Ca3CrN3 (Cmcm): calculated and measured properties

Volume. Calculations give 14.99 Å³/atom with PBEsol, 15.62 Å³/atom with PBE, 15.6 Å³/atom with PET-OMat-S (machine-learned potential) and 15.42 Å³/atom with r2SCAN. Measurements give 15.72 Å³/atom (diffraction).